Computed values

| Compound | Space group | System | Method | Remark | Result | measured |
|---|---|---|---|---|---|---|
| Pt3Cu17AuZn3 | C2 | - | GGA-PBEsol | - | density of states within about 0.4 eV of the Fermi level 0.346 states/eV per atom | - |
| CuRhGe | #189 | - | r²SCAN | - | density of states within about 0.4 eV of the Fermi level 0.249 states/eV per atom | - |
| ordered Mg₀.₄Cd₀.₆Se₀.₄Te₀.₆ | #119 | (1 0 0) surface, film 4.5 angstroms in thickness | HSE | - | surface energy 0.25 J/m² | - |
| Zr₂Al₃ | #83 | (1 1 0) surface, film 14.0 angstroms in thickness | HSE12s | - | density of states within about 0.2 eV of the Fermi level 0.545 states/eV per atom | - |
| Ta₂O₅ | #59 | Pt_Ta, 25% Pt substitution | r²SCAN+rVV10 | doubtful: the moment doesn't fit the electron count, so bands are partly filled on this k-mesh | net spin moment of the cell 0.878 μB; largest spin moment on one atom 0.499 μB | - |
| ordered Cu₂ZnSn₀.₅Ge₀.₅Se₀.₅S₁.₅Te₂ | #8 | - | GGA-PBEsol | - | volume 23.3 Å³ per atom | - |
| ilmenite-type MgGeO3 | R-3 | - | HSE | - | calculated widest gap near the Fermi level 6.005 eV; calculated gap between filled and empty levels 6.005 eV | MgGeO3 (Pbca): optical gap = 5.68 eV (polycrystal, 295 K, diffuse reflectance) |
| InAl₂P₂As | #119 | (1 0 0) surface, film 4.0 angstroms in thickness | HSE | - | electron affinity 3.29 eV | - |
| ordered Mg₀.₅Zn₀.₅O | #129 | - | r²SCAN+rVV10 | - | energy of formation -2.31 eV per atom | - |
| YS2 | P21/c | - | TM | doubtful: the gap is so narrow that the bands may be inverted | hole mass (harmonic mean over directions) 0.304 m_e | - |
| Ag₅In₂Sn | #47 | Zn_In, 25% Zn substitution | r²SCAN | - | density of states within about 0.4 eV of the Fermi level 0.292 states/eV per atom | - |
| Zr₂Ti₂BiSb | #107 | - | r²SCAN | - | volume 21.2 Å³ per atom | - |